Computed values

hexagonal RbNiF3 in P63/mmc by r²SCAN -> maximum spin magnetic moment on a single atom 1.740 Bohr magnetons
orthorhombic SnCoY in Pnma, #62 by GGA-PBE -> maximum spin magnetic moment on a single atom 0.540 Bohr magnetons
trigonal ReMo2TiS8 in P3m1, #156 by PBE+D3(BJ) -> maximum spin magnetic moment on a single atom 0.474 Bohr magnetons
EuIn2Si2 in P4mm by WC -> maximum spin magnetic moment on a single atom 6.746 Bohr magnetons
monoclinic Fe5TlO8 in C2/m, #12 by PBE+U -> maximum spin magnetic moment on a single atom 4.290 Bohr magnetons
tetragonal FeNi2LiO4 in P-421m, #113 by PBE+U -> maximum spin magnetic moment on a single atom 2.980 Bohr magnetons
Cs2MoTlF6 in Fm-3m by PW91 -> maximum spin magnetic moment on a single atom 2.518 Bohr magnetons
tetragonal V2SO6 in P42/mnm, #136 by r²SCAN -> maximum spin magnetic moment on a single atom 1.180 Bohr magnetons
monoclinic chromous iodide in P21, #4, +4.5% biaxial strain parallel to (010) by vdW-DF-C09 -> maximum spin magnetic moment on a single atom 3.802 Bohr magnetons [experiment: unstrained CrI2 (Cmc21): ordered moment = 2.95 μB (for Cr, 8 K, time-of-flight neutron powder diffraction)]
rhombohedral bismuth iron oxide, under uniaxial strain of -3% in the [1-100] direction by LDA -> maximum spin magnetic moment on a single atom 3.792 Bohr magnetons [experiment: unstrained BiFeO3 (R3c): ordered moment = 3.8 μB (for Fe, approximate)]
hexagonal SnMn2Si in P-6m2, #187 by GGA-PBEsol -> maximum spin magnetic moment on a single atom 1.919 Bohr magnetons
orthorhombic FeHfGe2 in Immm, #71 by GGA-PBE -> maximum spin magnetic moment on a single atom 1.270 Bohr magnetons